Simulation summary

Cr2MoRu [R-3m]; HSE06; V/N: 12.9 Å³ per atom
CsRbMg3SiAs4 [P2], sheared by +3% between the [010] and [100] axes; PBEsol (remark: without LO-TO splitting); ω_max(Γ): 371 1/cm
ZrTi2SnS8 [P2/m], +1.5% biaxial strain in (001), no Poisson relaxation; r2SCAN+D3(BJ) (remark: without LO-TO splitting); ω_max(Γ): 368 1/cm
Sr2Cu2HgO2Se2 [I4/mmm]; r2SCAN+rVV10; D(E) averaged from about 0.2 eV below to about 0.2 eV above EF: 0.049 states/eV per atom
scheelite-type SrMoO4, (001)-plane biaxial strain: -0.75%; PBEsol; lowest ω_opt(Γ) (< 0 if imaginary): 87.71 1/cm; orientationally averaged electronic relative permittivity εr,∞: 3.765; orientationally averaged refractive index in the long-wavelength limit: 1.940; birefringence n∥ − n⊥ relative to the optic axis: 0.011; vs lab value: unstrained SrMoO4 (scheelite, I41/a): refractive index = 1.94 (single crystal)
Pb4Zn2S3Se3 [C2/m]; LDA; calculated energy gap: 0.00 eV
MgHg3S2Se2 [R3m]; HSE06; calculated energy gap: 0.00 eV
CaAgCdSi2 [I-4m2]; HSE06; D(E) averaged from about 0.2 eV below to about 0.2 eV above EF: 0.151 states/eV per atom
Ag5H4F [C2/m]; HSE06 (remark: doubtful: it includes the strain energy of another functional's geometry); enthalpy of formation: 0.01 eV atom⁻¹
VZn2 [P6/mmm]; PBEsol (remark: not the ground state; doubtful); D(E) averaged from about 0.2 eV below to about 0.2 eV above EF: 0.814 states/eV per atom; mean magnitude of the group velocity on the Fermi surface: 2.014 10⁵ m/s; arithmetic mean of the Voigt and Reuss shear moduli: 94.44 GPa; Hill Young's modulus EH: 232.1 GPa; elastic stiffness coefficient c11: 274.2 GPa; elastic stiffness coefficient c12: 98.51 GPa
In3Sn [Pm-3m]; PBEsol; V/N: 26.1 Å³ per atom
Y2AuIn [P4/mmm]; PET-OMAD-S (machine-learned potential); enthalpy of formation: -0.71 eV atom⁻¹
BeCd2ZnS4 [R3m]; LAK (remark: doubtful: it includes the strain energy of another functional's geometry); enthalpy of formation: -0.93 eV atom⁻¹
Al3B2As5 [Imm2]; PBEsol; vL (polycrystal): 6.208 km/s; transverse wave speed cT in a polycrystalline solid: 3.645 km/s; Debye temperature derived from elastic moduli: 452.6 K
Cs6Te2SeS [P3]; PET-MAD-S 1.6 (machine-learned potential); V/N: 47.2 Å³ per atom
Co4Mn3Fe [Im-3m]; LDA; enthalpy of formation: 0.12 eV atom⁻¹
BaBi2B2O7 [R32]; HSE06; calculated energy gap: 3.66 eV
Ti4AgC2Sb [P-6m2]; r2SCAN; D(E) averaged from about 0.2 eV below to about 0.2 eV above EF: 0.563 states/eV per atom
RbBiSe2 [R-3m]; HSE06; calculated energy gap: 1.70 eV
KAgB2O4 [Cm]; r2SCAN; largest normal-mode wavenumber at the simulation cell's Brillouin-zone center: 1276 1/cm
InGa5AlSb7 [R3m]; r2SCAN; V/N: 29.8 Å³ per atom
Mg3Ga2O6 [R3m], (0001)-plane biaxial strain: -1.6%; MACE-MPA-0 (machine-learned potential); V/N: 11.3 Å³ per atom
WCuNi2 [I-4m2]; LDA (remark: doubtful: it includes the strain energy of another functional's geometry); enthalpy of formation: 0.11 eV atom⁻¹
CrB4 [Immm], -0.8% biaxial strain in the (001) plane; r2SCAN; calculated energy gap: 0.00 eV
Mg2CdZnO4 [P-4m2], +1% biaxial strain in the (001) plane; LDA; V/N: 12.5 Å³ per atom
Cu2As [Fm-3m]; MACE-MPA-0 (machine-learned potential); enthalpy of formation: 0.04 eV atom⁻¹
Sr3CaLi2 [P4/mmm]; HSE06; enthalpy of formation: 0.02 eV atom⁻¹
Na3InP2 [Ibam], -2% biaxial strain in the (001) plane; LDA; calculated direct band gap: 0.710 eV; vs lab value: unstrained Na3InP2 (P21/c): band gap = 1.37 eV (powder, UV-Vis reflectance)
In2GaAlAs4 [Pm]; LDA (remark: doubtful: it includes the strain energy of another functional's geometry); ΔE_mix vs. Amm2 In3AlAs4 and Amm2 Ga3AlAs4: 14.60 meV atom⁻¹
4H-SiC [P63mc], at p = 2.5 GPa; PET-OMAD-S (machine-learned potential) (remark: without LO-TO splitting); ω_max(Γ): 911 1/cm; vs lab value: SiC (3-layer polytype, F-43m) at ambient pressure: highest zone-centre phonon = 795 cm⁻¹ (Raman)
KTl2InBr4 [P2/m], -1.6% biaxial strain in the (100) plane; PET-OMat-S (machine-learned potential); energy relative to the unstrained structure: 1.053 meV atom⁻¹; mean in-plane stress (negative in compression): -0.284 GPa
Tl2MnCl5Br [I4mm]; r2SCAN+rVV10; enthalpy of formation: -1.28 eV atom⁻¹